First-principles data

Compound	Space group	System	Theory	Remark	Result	experiment
Ru2CoCu	#47	+3% (001) biaxial strain	DFT-r2SCAN	doubtful	computed band gap 0.00 eV	-
InAl2As2Sb	P3m1	-	r2SCAN+SOC	-	formation energy -0.39 eV/atom	-
SiC	#156	strained +2.25% in shear between [0001] and [1-100]	GW (G0W0 from PBEsol)	-	computed band gap 2.46 eV	unstrained SiC (4H, P63mc): band gap 3.26 eV (below 5 K)
ordered MoS1.75Se0.25	#156	-1.5% (0001) biaxial strain	PBE+D3(BJ)	-	hole mass (harmonic mean over directions) 1.128 m_e; energy relative to the unstrained cell 7.340 meV/atom; mean in-plane stress, positive in tension -4.338 GPa	-
SnCdS2	-	sheet	rSCAN	doubtful	electron affinity 4.01 eV	-
WS2	#194	at the lattice parameters of WSe2	rev-vdW-DF2	without LO-TO splitting	highest zone-center phonon 404 cm-1	WS2 (P63/mmc): highest zone-centre phonon 438 cm⁻¹ (at 300 K, by infrared reflectance, on a pressed pellet)
Co4GeSi3	R3	+0.75% biaxial strain in the (0001) plane	DFT-PBE	-	energy relative to the unstrained cell 1.372 meV/atom; mean in-plane stress, positive in tension 2.698 GPa	-
Nb3AsP2	#5	-	HSE03	-	computed band gap 0.00 eV	-
HfNiSi4	#166	-	PET-OMat-S (machine-learned potential)	-	shear modulus (Hill average) 64.39 GPa; Young's modulus (Hill average) 166.2 GPa; elastic constant C11 203.2 GPa; elastic constant C12 106.4 GPa; elastic constant C13 71.06 GPa; elastic constant C33 292.8 GPa	-
half-Heusler TaFeSb	F-43m	-1% biaxial strain in the (001) plane	DFT-PBEsol	-	hole mass (harmonic mean over directions) 0.946 m_e; energy relative to the unstrained cell 4.436 meV/atom; mean in-plane stress, positive in tension -4.157 GPa	-
ordered In0.4Ga0.6P0.8As0.2	#44	-	DFT-r2SCAN	-	hole mass (harmonic mean over directions) 0.170 m_e	-
LiPdGaF6	P-31c	+1% biaxial strain in the (0001) plane	DFT-r2SCAN	-	strain normal to the (0001) plane -1.218 %	-
ordered LiTa0.5Nb0.5O3	#148	+2.4% (0001) biaxial strain	DFT-PBEsol	-	strain normal to the (0001) plane -1.681 %	-
cubic InP	#216	-	DFT-HSE06	-	computed band gap 1.03 eV	band gap 1.35 eV (300 K)
TaW2MoS8	#156	-	PBE+D3(BJ)	-	formation energy -1.02 eV/atom	-
Hf3MoN2	#9	-	DFT-PBE	-	volume 14.4 Å³/atom	-
ordered Sn0.75Ge0.25O2	#71	strained +0.75% in shear between [010] and [100]	HSE06@PBE	-	computed smallest direct gap 2.428 eV	-
BaMnGe	#129	-2.4% (001) biaxial strain	CHGNet 0.3.0 (machine-learned potential)	-	energy relative to the unstrained cell 4.023 meV/atom; mean in-plane stress, positive in tension -0.769 GPa	-
hexagonal-diamond Ge	-	at p = 1.5 GPa	optB88-vdW	without LO-TO splitting	highest zone-center phonon 282 cm-1	Ge (4-layer polytype, P63/mmc) at ambient pressure: highest zone-centre phonon 299 cm⁻¹ (powder, Raman)
Lu3Co6Ga2	#229	-	DFT-PBE	-	magnetic moment 0.42 μB/atom	-
Al2NP	#156	at p = 4.5 GPa	DFT-r2SCAN	-	computed band gap 0.00 eV	-
LuF3	P-3m1	-3.6% uniaxial strain along [0001]	GW (G0W0 from PBE)	doubtful	computed smallest direct gap 7.248 eV	-
GaAl6BP8	#111	-	PBE0@PBE	-	computed band gap 2.67 eV	-
ordered Mg0.75Zn0.25O	#12	-	DFT-PBE	-	formation energy -2.37 eV/atom	-
Janus SnSSe	#156	-	PBE+D3(BJ)	-	shear modulus (Hill average) 21.23 GPa; Young's modulus (Hill average) 52.95 GPa; elastic constant C12 30.54 GPa; elastic constant C13 15.45 GPa; elastic constant C33 31.06 GPa	-
Sn3SiC4	P-43m	-0.8% biaxial strain in the (001) plane	HSE06@PBE	-	computed band gap 2.31 eV	-
TiVN2	#25	+2% biaxial strain in (010), no Poisson relaxation	DFT-PBEsol	-	density of states within about 0.2 eV of the Fermi level 0.827 states/eV per atom; mean Fermi velocity 2.030 10⁵ m/s; energy relative to the unstrained cell 16.51 meV/atom; mean in-plane stress, positive in tension 14.99 GPa	-
MgZnBiI	#156	-	SevenNet-0 (machine-learned potential)	doubtful: it relaxed to a cell whose proportions differ from the given one's by over 8%	shear modulus (Hill average) 6.39 GPa; Young's modulus (Hill average) 17.85 GPa; elastic constant C11 29.23 GPa; elastic constant C12 23.78 GPa; elastic constant C13 24.64 GPa; elastic constant C33 70.60 GPa	-
Pb2ZrGeN4	#8	-	DFT-PBEsol	-	electron effective mass 0.50 m_e	-
CaF2	#136	+3.6% (001) biaxial strain	DFT-r2SCAN	-	energy relative to the unstrained cell 11.61 meV/atom; mean in-plane stress, positive in tension 3.624 GPa	-
Mn2Fe5Co	#38	-	MEAM (force field)	-	lowest optical phonon at the zone centre (negative if imaginary) 87.76 cm⁻¹	-
RuPtNiSi6	P3m1	-	DFT-PBE	-	formation energy -0.37 eV/atom	-